Calculated properties

Compound	Symmetry	Case	Theory	Result	lab value
La3Th	I4/mmm	-	PBEsol	density 8.31 g/cm³; states at Fermi level 1.85 per eV per atom	-
LuAgMgCl6	P312	-	r2SCAN+rVV10, averaged at 300 K	mean hole mass 2.70 mₑ	-
Cs2AgAuCl6	I4/mmm	-	r2SCAN+rVV10	electron effective mass 0.40 electron masses	-
MgAg2	Cmcm	-	r²SCAN	density 7.52 g/cm³; energy above competing phases 10 meV/atom; cohesive energy 2.63 eV/atom; states at Fermi level 0.30 per eV per atom	-
ZnBe2I4Br2	I-42d	-	r2SCAN+rVV10, averaged at 300 K	mean hole mass 3.60 mₑ	-
LuGe3	Cmcm	-	LDA	volume 18.4 Å³ per atom	-
alpha-MoO3	Pnma	-	r²SCAN	volume 13.0 Å³ per atom	volume 12.69 Å³/atom (diffraction)
Lu5(BO3)3(CO3)3	P3	-	r²SCAN	static dielectric constant 8.7	-
Si5B2O13	P1	-	r2SCAN+rVV10	formation energy -2.90 eV per atom	-
Cd2ZnTeO6	P2_1/c	-	DD-r2SCANH with spin-orbit coupling	calculated band gap 3.77 eV	-
Cs2SiH2Cl4	I4/mmm	-	r2SCAN+rVV10	formation energy -1.45 eV per atom	-
Tl3SrCl5	Cm	-	r2SCAN+rVV10	lowest optical vibration 31 cm⁻¹; top vibration frequency 211 cm⁻¹	-
CsCa(N3)Cl2	P2/m	-	r2SCAN+rVV10	formation energy -1.37 eV per atom	-
PtGa	P2_13	-	r²SCAN	formation energy -0.68 eV per atom	formation enthalpy -114.6 kJ/mol (298 K, direct synthesis calorimetry)
BeNH	P4/nmm	carriers: electrons	PBEsol, with the gap widened to HSE06's	electronic permittivity with the gap widened to HSE06's 3.0; static permittivity with the gap widened to HSE06's 5.1	-
CsSb2ClF6	Imm2	-	r2SCAN+rVV10	formation energy -2.50 eV per atom	-